Calculated properties

OFR2 gives BiSb3S2Se2Te2 (Cm, no. 8) (remark: doubtful: it includes the strain energy of another functional's geometry) a Sb2SSeTe–Bi2SSeTe mixing energy (C2/m endmembers as reference) of -1.903 meV per atom.
DFT-PBEsol gives the (11-20) facet of ordered Mg0.2Cd0.8Te (R3m, no. 160) (thickness t = 6.9 Å) a calculated Eg (direct) of 1.670 eV.
DFT-HSE06 gives the (11-20) facet of Hg3CdSe2Te2 (R3m, no. 160) (thickness t = 6.7 Å) (remark: doubtful: it includes the strain energy of another functional's geometry) an E_surf of 0.18 J m-2.
DFT-HSE06 predicts that a neutral Pt-on-Ge antisite in CaCuPtGe2 (I-4m2) (25-atom cell) has an electronic density of states near the Fermi level (within about 0.4 eV) of 0.342 states/eV per atom.
DFT-HSE06 predicts that the (100) surface of La2Mn2O3Se2 (I4/mmm) (6.0 Å film) (remark: not the ground state) has a vacuum work function of 2.90 eV.
Experiment gives bulk CdSe0.2Te0.8 (alloy, F-43m) a band gap of 1.43 eV (photoluminescence). HSE03 predicts that the (100) facet of ordered CdSe0.2Te0.8 (I-4m2, no. 119) (thickness t = 6.8 Å) has a calculated Eg (direct) of 1.901 eV.
DFT-r2SCAN predicts that the (110) surface of Nb5Pd4Au (P4/mmm) (5.9 Å film) has an electronic density of states near the Fermi level (within about 0.2 eV) of 0.769 states/eV per atom.
SevenNet-0 (machine-learned potential) gives intermetallic BaAg2Bi2 (P4/nmm, no. 129) a volume per atom of 30.2 Å3/atom.
DFT (LDA) gives an ultrathin sheet of ordered HfS0.5Se1.5 (Pmn2_1, no. 31) (1 layer thick) a hole effective mass mh* harmonically averaged over directions of 0.174 m_e.
DFT-PBEsol gives Ni6MgAsP3 (Amm2, no. 38) an electronic density of states near the Fermi level (within about 0.4 eV) of 0.529 states/eV per atom and a MgNi6As4–MgNi6P4 mixing energy (P-6m2 endmembers as reference) of -3.937 meV per atom.
SOGGA11 gives ZrTiFe2H2 (zirconium titanium iron hydride) (C2/m, no. 12) an E_f of -0.28 eV atom⁻¹.
r²SCAN50 predicts that Mg3NiO4 (magnesium nickel oxide) (Cmmm, no. 65) has a calculated largest energy gap near the Fermi level of 9.385 eV, a calculated E_LUMO − E_HOMO of 9.385 eV and a maximum local spin moment of 1.831 μ_B.